Q: What does HSE06 give for PbFCl-type NdSF?
A: The calculated band gap is 2.1 eV.
As measured, it has an optical gap of 2.6 eV (tetragonal, PbFCl type, diffuse reflectance).

Q: What does HSE06 give for Au3In2Bi (Cmcm)?
A: The calculated band gap is 0.0 eV.

Q: What does HSEsol give for InAsS3 (Immm)?
A: The calculated band gap is 1.9 eV.

Task: estimate the TM result for Ba1 Nb2 O6 (Pbam).
Answer: calculated band gap 2.8 eV
In experiments on Ba1 Nb2 O6 (C2221), the band gap is 3.84 eV (powder, diffuse reflectance).

Q: What does HSE06 give for the (010) surface plane of Cd1 S2 Zn1 (Pmc2$_{1}$) (thickness t = 6.9 Å)?
A: The calculated band gap is 3.0 eV.

Q: What does HSE06 give for a (110) film of Sc3Ru2Co (about 9 Å thick ({110} on the underlying cubic axes))?
A: The calculated band gap is 0.0 eV.

Task: estimate the r2SCAN result for the (100) surface of Fr2NbSeBr5 (I4mm) (15.1 Å film).
Answer: calculated band gap 1.6 eV

Q: What does HISS give for the (100) surface plane of Au2 Ga2 Y1 (P4/nmm) (thickness t = 4.3 Å)?
A: The calculated band gap is 0.0 eV.

Task: estimate the MS1 result for the (10-10) surface plane of Al1 As3 In2 (P-3m1) (thickness t = 16.9 Å).
Answer: calculated band gap 0.0 eV

Q: What does HSEsol give for Ba1 Cr1 O4 Sr1 (P2$_{1}$/m)?
A: The calculated band gap is 3.2 eV.

Q: What does r²SCAN-L give for Al4 Au2 Sc3 (C2/m)?
A: The calculated band gap is 0.0 eV.

Q: What does HSE06 give for Ag1 Pd1 Sc1 (I4mm)?
A: The calculated band gap is 0.0 eV.

Q: What does HLE17 give for As1 Ga2 Sb1 (Cmmm) (remark: doubtful: the gap is so narrow that the bands may be crossed or inverted)?
A: The calculated band gap is 0.0 eV.
Experiment gives GaAs0.5Sb0.5 (alloy, F-43m) a band gap of 0.81 eV.

Task: estimate the r2SCAN result for Cd4HgO5 (C2/m).
Answer: calculated band gap 0.0 eV

Task: estimate the HSEsol+SOC result for In2Se (P63/mmc).
Answer: calculated band gap 0.0 eV

Task: estimate the N12 result for the (10-10) surface plane of Al3 Ir1 Ru2 Sc3 (P-62m) (thickness t = 11.7 Å).
Answer: calculated band gap 0.0 eV